First-principles data

crystal, space group, system, functional, volume [Å³ per atom], observed
MnFe2Pt4Ni5, P4mm, -, PBEsol, 12, -
scandium titanium hydride (ScTiH4), R-3m, -, PBEsol, 8, -
TaLi2SbO6, R3, at p = 9 GPa, vdW-DF-cx, 10, -
hafnium niobium nitride (Hf5NbN6), C2/m, uniaxially strained by +1% along [100], MACE-MPA-0 (machine-learned potential), 12, -
Ta-Ru-Ir-Co compound TaRuIrCo, Pmmm, uniaxially strained by +1.6% along [100], PET-OMat-S (machine-learned potential), 14, -
BiIn2GaO6, R3, -, r²SCAN, 13, -
HfZrTiN3, I4mm, +0.75% biaxial strain in the (100) plane, SevenNet-l3i5 (machine-learned potential), 11, -
barium cobalt lead oxide (Ba5CoPb3O12), Cm, -, PBE+U, 18, -
TaGe, P63/mmc, -, PBE, 22, -
Ir2AlSi2, P-3m1, -, PW91, 15, -
WMoS2Se2, P3m1, -, GFN1-xTB (tight binding), 18, -
PbSi2N4, Imma, -, PBEsol, 11, -
Al-Ag compound AlAg, C2/m, -0.5% biaxial strain parallel to (100), PBE+D4, 16, unstrained AlAg (R-3m): volume = 17.18 Å³/atom (diffraction)
molybdenum iron boride (Mo6Fe11B5), C2/m, -, PBE, 11, -
yttrium aluminum nitride (YAl4N5), Immm, -, PBE, 10, -
wurtzite InP, -, -, rSCAN, 26, InP (F-43m): volume = 25.41 Å³/atom (diffraction)
strontium silver antimonide (SrAg4Sb2), R-3m, -, SevenNet-l3i5 (machine-learned potential), 24, "volume = 23.19 Å³/atom (295 K, diffraction)"
calcium copper hydride (CaCuH3), Pm-3m, -, LDA, 9, -
In2BSbAs2, Imm2, -1.5% biaxial strain parallel to (001), LDA, 24, -
HfTi2C3, P-3m1, -, revTPSS, 11, -
strontium tin arsenide (SrSn2As2), R-3m, -, r²SCAN, 28, volume = 27.27 Å³/atom (diffraction)
CuPt-ordered AlGaAs2, R3m, -, PBEsol, 23, -
Li2NbOsS6, R3, -, SevenNet-0 (machine-learned potential), 18, -
platinum cobalt silicide (PtCoSi2), Pmc21, uniaxially strained by -1.2% along [100], LDA, 13, -